Simulation summary

Crystal	Symmetry	Case	Method	Remark	Result	expt.
CdSnSe	Cmme, orthorhombic	-	r²SCAN+rVV10	-	shear modulus 14 GPa; Young's modulus 38 GPa	-
CsLa2CuSe4	Cmcm, orthorhombic	-	HSE06	-	magnetic moment 0.00 μB/atom	-
stannite Cu2ZnSiTe4	I-42m, tetragonal	-	r²SCAN+rVV10	-	hydrostatic piezoelectric coefficient 0.0 pC/N; largest piezoelectric shear coefficient 2.5 pC/N; largest coupling of a shear thickness vibration 0.1 %	-
ilmenite-type LN	-	-	HSE06	without LO-TO splitting	highest zone-center phonon 810 cm-1	highest zone-centre phonon = 738 cm⁻¹ (powder, Raman scattering)
SrAgAs	P63/mmc	-	r²SCAN	-	formation energy -0.92 eV/atom	-
CsZn4P3	P4/mmm, tetragonal	-	HSE06	-	calculated band gap 0.90 eV	-
FeVSbO6	P42nm	-	r²SCAN+U	-	largest atomic moment 4.01 μB; magnetisation 0.00 T; lead of parallel spins over the best other order -27 meV per magnetic atom	-
CrCo2	Cmcm	-	r²SCAN	-	shear modulus 96 GPa; Young's modulus 236 GPa	-
Zr3PbN	Cmcm, orthorhombic	(131) face	r²SCAN	-	surface energy 1.51 J/m2	-
Ba3Ga2O6	Cmc21, orthorhombic	NSP calculation	r²SCAN	-	volume 16.8 Å³/atom	-
HfFeAl	Amm2, orthorhombic	(011) face	r²SCAN	-	surface energy 2.21 J/m2	-
HoPdZn	P-62m, hexagonal	-	anisotropic Eliashberg theory in r²SCAN	-	superconducting temperature by anisotropic Eliashberg theory in r2SCAN, with any correction for spin-orbit coupling 2.3 K	-
CdZn3Te4	P-43m, cubic	-	r²SCAN+rVV10	-	lattice thermal conductivity in its best direction at 300 K by the Boltzmann equation in r2SCAN 7.75 W/(m K)	-
Ca2SnO4	Pbam	-	r²SCAN	-	static dielectric constant 11.7	-
Hf2PSe2	R-3m	-	r²SCAN+rVV10	-	magnetic moment 0.00 μB/atom	-
Sr3Ni2O5	Immm, orthorhombic	-	r²SCAN	-	shear modulus 76 GPa; Young's modulus 188 GPa	-
CdInSbTe	Pmn21, orthorhombic	-	r²SCAN	-	calculated band gap 0.52 eV	-
NiHfF6	Fm-3m, cubic	-	HSE06	-	volume 16.1 Å³/atom	-
MgHgO2	R-3m, rhombohedral	-	QSGW with the vertex	-	band gap by QSGW with the vertex 4.51 eV; least direct gap by QSGW with the vertex 4.98 eV	-
Cu7Al	Fm-3m, cubic	-	r²SCAN	-	width of the hyperbolic range of photon energy 0.00 eV; chroma C* 11; lightness L* 85; redness a* 2; yellowness b* 11; least plasma energy over polarisations 7.91 eV	-
NaInSe2	R-3m	temperature: 300, carriers: electrons, doping: 19	r²SCAN	-	mobility of electrons at 300 K by AMSET along the second-best axis 56 cm²/(V s); share of polar phonons in the pure crystal's scattering of electrons at 300 K 99 %; rate at which polar phonons scatter electrons in the pure crystal at 300 K 97.2 per ps; mobility with 10¹⁹ electrons per cm³ at 300 K by AMSET 103 cm²/(V s); conductivity with 10¹⁹ electrons per cm³ at 300 K by AMSET 165 S/cm; peak power factor with electrons at 300 K by AMSET along the best axis 25.1 μW/(cm K²)	-
Ca3SbN	P63/mmc, hexagonal	(11-20) face	r²SCAN+rVV10	-	surface energy 1.07 J/m2	-
TlIn2GaSe4	I222, orthorhombic	(010) face	r²SCAN+rVV10	-	surface energy 0.32 J/m2	-
TiAu2	I4/mmm, tetragonal	-	GGA-PBEsol	-	largest atomic moment 0.35 μB; magnetisation 0.00 T; size of the spin polarisation at Fermi level 0.00 %; lead of parallel spins over the best other order -7 meV per magnetic atom	-
Cs2Se	Pnma	-	vdW-DF-cx	-	magnetic moment 0.00 μB/atom	-
YGa3	Pm-3m	-	r²SCAN	-	calculated band gap 0.00 eV	-
CaCdSn2As4	I-4, tetragonal	(112) face	r²SCAN+rVV10	-	surface energy 0.62 J/m2	-
CaAg2In	Fm-3m	-	r²SCAN	-	magnetic moment 0.00 μB/atom	-
indium(I) sulfide (In2S)	P-3m1, trigonal	-	isotropic Eliashberg theory in r²SCAN	-	superconducting temperature by isotropic Eliashberg theory 6.9 K	-
ZnInAlO4	Cmcm, orthorhombic	-	HSE06	-	volume 11.5 Å³/atom	-
Ca122 (CaFe2As2)	I4/mmm, tetragonal	-	r²SCAN	-	magnetic moment 0.00 μB/atom	-
CsCuZrSe3	Cmcm, orthorhombic	-	DD-RSH-CAM with spin-orbit coupling	-	calculated excess of the least direct gap over the band gap by DD-RSH-CAM 0.00 eV	-